Crystal; Space group; System; Functional; Atomic volume [A^3/atom]; observed
ZnTaN2; P4/mmm; -; rMS-RPBEl; 10.4; -
Lu4InGaN6; P2/m, no. 10; -; PET-OMat-S (machine-learned potential); 12.8; -
Ba2TlIO6; R-3, no. 148; -; MS-PBEl; 17.8; -
CuNi5B6; Cm, no. 8; -; r²SCAN; 8.8; -
AuHg2BSe4; I-4, no. 82; -; SOGGA11-X; 24.5; -
KGdTe2; R-3m, no. 166; -; HSE06; 36.4; volume 35.66 Å³/atom (diffraction)
HfTi2N2; Immm; -; PET-MAD-S 1.6 (machine-learned potential); 12.2; -
CaMgAgY; F-43m, no. 216; -; PET-OMat-S (machine-learned potential); 26.4; -
Ti3N; Cmmm, no. 65; -; r²SCAN; 13.7; -
RuSn2; I4/mcm, no. 140; -; HSE06; 19.3; volume 19.37 Å³/atom (diffraction)
SnSi7; P-4m2, no. 115; ε_biax = -1% in the (001) plane; rVV10; 22.1; -
NiMoF6; R-3, no. 148; -; HSE06; 13.6; -